r²SCAN gives LuAg4 [I4/m] a bulk modulus B of 98 GPa.

r²SCAN gives Co5Ir3 [Cmmm] a bulk modulus B of 240 GPa.

r²SCAN gives YPdAuZn [R3m] a bulk modulus B of 95 GPa.

r²SCAN predicts that Zn3Ga2Al3 [Immm] has a bulk modulus B of 81 GPa.

r²SCAN gives Ti6PdSn [Pm-3] a bulk modulus B of 131 GPa.

r²SCAN predicts that CaAu2Zn2Ga [P-3m1] has a bulk modulus B of 71 GPa.

r²SCAN+rVV10 gives Ag2MgAlSe4 [I-4] a bulk modulus B of 56 GPa.

r²SCAN predicts that Mg2InGe [P21/m] has a bulk modulus B of 51 GPa.

r²SCAN gives Mn6NiGaN2 [Fm-3m] a bulk modulus B of 147 GPa.

r²SCAN predicts that Sc7Al3 [Immm] has a bulk modulus B of 70 GPa.

r²SCAN gives Sc3IrGa3Si2 [P-62m] a bulk modulus B of 119 GPa.

r²SCAN gives Sr2HoCu2GaO7 [Ima2] a bulk modulus B of 124 GPa.

r²SCAN gives Tl2O3 [Ia-3] a bulk modulus B of 129 GPa. Experiment gives Tl2O3 (Ia-3) a bulk modulus of 156 GPa (cubic bixbyite-type, 300 K, high-pressure angle-dispersive powder XRD).

r²SCAN predicts that DyRhIn5 [P4/mmm] has a bulk modulus B of 80 GPa.

r²SCAN predicts that Sc3RuPt2Ga3 [P-62m] has a bulk modulus B of 137 GPa.

r²SCAN+U predicts that KCeO2 [R-3m] has a bulk modulus B of 73 GPa.

r²SCAN gives Pd2HfSn [Pmmn] a bulk modulus B of 160 GPa.

r²SCAN predicts that Y2RuIn [P4/mmm] has a bulk modulus B of 81 GPa.

r²SCAN predicts that Ti4In [Immm] has a bulk modulus B of 107 GPa.

r²SCAN gives antiperovskite Sc3InC [Pm-3m] a bulk modulus B of 104 GPa.

r²SCAN predicts that Mg2ZrGa [P4/mmm] has a bulk modulus B of 76 GPa.

r²SCAN predicts that ScHfIr6 [P4/mmm] has a bulk modulus B of 282 GPa.

r²SCAN predicts that LaTiTa3O11 [C2] has a bulk modulus B of 184 GPa.

r²SCAN predicts that Nb2AuSn [P4/mmm] has a bulk modulus B of 170 GPa.